Crystal, Space group, Theory, Mean atomic volume [Å³ per atom], observed
hexagonal Hg2La, P6/mmm, PBE, 27.0, volume 25.83 Å³/atom (diffraction)
monoclinic GdK3F6, P21/c, r²SCAN, 18.9, -
NaFeO2, I-42d, r²SCAN, 13.3, NaFeO2 (Pna21): volume 13.60 Å³/atom (diffraction)
RbK2AuSi4, P-4m2, r2SCAN+rVV10, 30.3, -
monoclinic HfCu2TeS2, C2/m, r²SCAN, 20.5, -
trigonal BiPbCsF6, P3m1, r²SCAN, 19.3, -
cubic SnCsAs, P-43m, r2SCAN+rVV10, 37.1, -
triclinic P4S13, P1, PBE+D3, 27.2, -
trigonal Ag2PS3, P312, r2SCAN+rVV10, 21.5, Ag2PS3 (P212121): volume 20.21 Å³/atom (diffraction)
monoclinic OsCrSr2O6, P21/m, r2SCAN+U, 11.9, -
orthorhombic ZrHf, Pmmm, r²SCAN, 22.6, -
monoclinic Cu2SiSe3, Cc, r²SCAN, 20.6, -
rhombohedral TiMnMg2O6, R3, PBE, 10.2, -
monoclinic MnGeO3, P21/c, r2SCAN+U, 10.7, MnGeO3 (Pbca): volume 12.20 Å³/atom (diffraction)
orthorhombic MnEuSi, Pnma, PBE, 19.0, -
tetragonal Cu2SrO2, I4/mmm, r²SCAN, 25.1, -
rhombohedral ScNiF6, R-3, r2SCAN+U, 13.0, -
triclinic Fe5Na2F12, P-1, r2SCAN+U, 13.9, -
ThFe8Al4, I4/mmm, PBE, 14.0, -
tetragonal NbTl2CsSe4, I-42m, r2SCAN+rVV10, 33.2, -
tetragonal HfGeTe, P4/nmm, PBE, 21.6, volume 21.22 Å³/atom (diffraction)
rhombohedral Sn3Ru4Mg, R3, r²SCAN, 16.7, -
tetragonal ZnCuKSe2, I-4m2, PBE, 23.1, -
monoclinic UPb3O6, P21/c, r2SCAN+rVV10, 16.4, UPb3O6 (Pnma): volume 17.39 Å³/atom (diffraction)